ZrSnO4 (P2/c), (11-1) surface by r2SCAN => surface energy 1.35 J/m2
calcium magnesium silicide (#62) by HSE06 => theoretical band gap 0.29 eV; vs measured: band gap = 0.26 eV (photoemission)
LuPtIn (#189) by r2SCAN => shear modulus 40 GPa, Young's modulus 108 GPa
Sr$_3$Fe$_2$O$_7$ (#63) by r2SCAN => density 5.48 g/cm³, energy above competing phases 0 meV/atom, cohesive energy 5.31 eV/atom, states at Fermi level 0.08 per eV per atom